{"formula": "inverse Heusler Fe2CoAl", "case": "(110) slab, 9.9 Å film", "xc": "DFT-HSE06", "remark": "doubtful: it includes the strain energy of another functional's geometry", "surface energy γ [J/m^2]": 1.58}
{"formula": "Ca2Pd3Sb2", "sg": "C2/m", "case": "(100) surface, 5.0 Å film", "xc": "r2SCAN+SOC", "remark": "doubtful", "density of states N(E) averaged over approximately EF ± 0.2 eV [states/eV per atom]": 0.631}
{"formula": "Mo2Re2S5Te3", "sg": "Pm", "xc": "r2SCAN+rVV10", "density of states N(E) averaged over approximately EF ± 0.4 eV [states/eV per atom]": 0.401}
{"formula": "Rb2NiSb2", "sg": "Cmcm", "case": "(100) surface, 14.7 Å film", "xc": "DFT-PBEsol", "surface energy γ [J/m^2]": 0.21}
{"formula": "Ba3Y4O9", "sg": "R3", "case": "La substituting for Ba (site 3 of 3), 16.7% La", "xc": "revM06", "theoretical maximum gap around the Fermi energy [eV]": 4.317, "theoretical energy gap between occupied and unoccupied states [eV]": 2.097, "net spin magnetic moment per cell [Bohr magnetons]": 1, "maximum site-projected spin moment [Bohr magnetons]": 0.070, "experiment": "undoped Ba3Y4O9 (R3): band gap 5.59 eV (powder, diffuse reflectance)"}
{"formula": "SrMgAu5", "sg": "I-4m2", "case": "(100) slab, 14.3 Å film", "xc": "DFT-r2SCAN", "mean nearest-neighbor separation [Å]": 2.818, "film thickness (nucleus to nucleus) [Å]": 13.35, "shortest interatomic contact [Å]": 2.676}
{"formula": "ZrMoSi4C6", "sg": "Pmm2", "case": "Sc at the Zr position, 1 in 4", "xc": "DFT-PBEsol", "density of states N(E) averaged over approximately EF ± 0.4 eV [states/eV per atom]": 0.204}
{"formula": "Ba2Cd2Sb3", "sg": "C2/m", "case": "neutral missing Cd atom (site 2 of 2), 28-atom cell", "xc": "DFT-HSE06", "theoretical maximum gap around the Fermi energy [eV]": 0.478, "theoretical energy gap between occupied and unoccupied states [eV]": 0.000}